We ran DFT (PBEsol) on ScYAl₂O₆ (P4/mmm, #123) and found that its effective mass of electrons is 0.66 m_e.
Measurements on unstrained SiC (3C (zinc blende), F-43m) find a highest zone-centre phonon of 797.5 cm⁻¹ (292 K, FTIR reflectance). We ran PET-OMat-S (machine-learned potential) on 4H-silicon carbide (+2.25% biaxial strain in the (0001) plane, other dimensions held) (remark: without LO-TO splitting) and found that its maximum zone-center phonon frequency (no LO-TO splitting) is 868 cm^-1.
When α-lead(II) oxide is calculated with r²SCAN+rVV10, the minimum optical phonon frequency ω_min at the Γ point (imaginary modes negative) is 86.14 cm^-1.
We ran MACE-MPA-0 (machine-learned potential) on KLaTi2O6 (Amm2) (+3% uniaxial strain along [100]) and found that its volume per atom is 12.4 A^3/atom.
When MgYAuPb (F-43m) is calculated with DFT-LDA (remark: doubtful: it includes the strain energy of another functional's geometry), the formation energy is -0.54 eV atom⁻¹.
We ran PBE+U on TaVO₄ (P-42₁m, #113) (on the lattice of TaNbO4) and found that its largest atomic spin magnetic moment is 1.822 μB.
When CsGaSeTe (Pmm2, #25) (on the lattice of CsScSeTe) is calculated with DFT (PBEsol), the DOS within ~0.2 eV of E_F is 0.292 states/eV per atom and the Fermi velocity averaged over the Fermi surface is 2.663 10⁵ m/s.
When La₂ZnZrO₆ (R-3, #148) is calculated with MACE-MPA-0 (machine-learned potential), the minimum optical phonon frequency ω_min at the Γ point (imaginary modes negative) is -66.45 cm^-1.
When HfZrSn₂S₈ (C2/m, #12) is calculated with r2SCAN meta-GGA, the formation energy is -1.09 eV atom⁻¹.
Experiment gives ZnO (P63mc) a band gap of 3.4 eV. We ran RPBE+D3 on wurtzite zinc oxide and found that its calculated direct band gap is 0.810 eV.
When Li₂PbHfSe₄ (Pmm2, #25) is calculated with WC (remark: doubtful), the hole eff. mass (directional harmonic avg.) is 0.459 m_e.
When CoAgCu₃ (Imm2, #44) (-1.5% uniaxial strain along [010]) is calculated with DFT (PBE), the a is 2.658 angstrom, the b-axis lattice constant is 3.607 angstrom, the cell parameter along the c axis is 13.55 angstrom, the density is 9.133 g/cm3, the mean nearest-neighbour (NN) spacing is 2.551 angstrom and the minimum first-shell coordination distance d_min of Ag is 2.658 angstrom.